{"formula": "Pd₄PtIn₅", "sg": "P4/mmm, tetragonal", "xc": "r²SCAN", "400–700 nm absorption cross section per volume of a sphere in water in the small-particle limit [μm²/μm³]": 28, "700–1350 nm absorption cross section per volume of a sphere in water in the small-particle limit [μm²/μm³]": 4.2}
{"formula": "ScRuIrSi₂", "sg": "I4̄m2, tetragonal", "xc": "r²SCAN", "400–700 nm absorption cross section per volume of a sphere in water in the small-particle limit [μm²/μm³]": 16, "700–1350 nm absorption cross section per volume of a sphere in water in the small-particle limit [μm²/μm³]": 7.1}
{"formula": "calcite-type ScBO3", "sg": "R-3c", "xc": "r²SCAN", "elastic stiffness C11 [GPa]": 351, "elastic stiffness C12 [GPa]": 136, "elastic stiffness C13 [GPa]": 113, "elastic stiffness C33 [GPa]": 215, "elastic stiffness C44 [GPa]": 82.2, "elastic stiffness C14 [GPa]": 30.7}
{"formula": "Cs₂SrBr₂Cl₂", "sg": "I4/mmm, tetragonal", "xc": "r2SCAN+rVV10", "electric field gradient V_zz at Cs [×10²¹ V/m²]": -2.03, "Cs-site field-gradient asymmetry parameter": 0.00, "modulus of the cesium nuclear quadrupole coupling e²Qq/h [MHz]": 0.169, "highest pure quadrupole resonance frequency of cesium [MHz]": 0.036, "electric field gradient V_zz at Sr [×10²¹ V/m²]": 1.36, "Sr-site field-gradient asymmetry parameter": 0.00}
{"formula": "rhombohedral PbNb2O6", "sg": "R3m", "expt.": "volume = 13.62 Å³/atom (diffraction)", "xc": "r²SCAN", "atomic volume [Å³ per atom]": 13.8}
{"formula": "Sc6SiSe5", "sg": "C2/m", "xc": "r²SCAN", "interband imaginary permittivity ε″ at 0.5 eV": 56, "interband imaginary permittivity ε″ at 0.75 eV": 26, "interband imaginary permittivity ε″ at 1 eV": 8.8, "interband imaginary permittivity ε″ at 1.25 eV": 4.9, "interband imaginary permittivity ε″ at 1.5 eV": 3.6, "interband imaginary permittivity ε″ at 2 eV": 4.1}
{"formula": "Hf₃TiN₄", "sg": "R3̄m, rhombohedral", "xc": "r²SCAN", "real part of the dielectric function at 633 nm": -14, "imaginary part of the dielectric constant at a wavelength of 633 nm": 2.6}
{"formula": "TmOI", "sg": "P4/nmm, tetragonal", "expt.": "volume = 23.22 Å³/atom (diffraction)", "xc": "r2SCAN+rVV10", "atomic volume [Å³ per atom]": 22.6}
{"formula": "ScFeGa5", "sg": "P4/mmm", "xc": "r²SCAN", "atomic volume [Å³ per atom]": 16.2}
{"formula": "La₂AsN", "sg": "P2/c, monoclinic", "xc": "r2SCAN+rVV10", "atomic volume [Å³ per atom]": 25.4}
{"formula": "Gd3TaO7", "sg": "P-1", "xc": "r²SCAN", "elastic stiffness C44 [GPa]": 78.2, "elastic stiffness C55 [GPa]": 93.7, "elastic stiffness C66 [GPa]": 84.8, "elastic stiffness C14 [GPa]": 5.5, "elastic stiffness C15 [GPa]": -3.4, "elastic stiffness C16 [GPa]": 3.2}
{"formula": "NaPtUSe3", "sg": "Cmcm", "xc": "r²SCAN", "calculated electronic band gap E_g with SOC included [eV]": 0.00}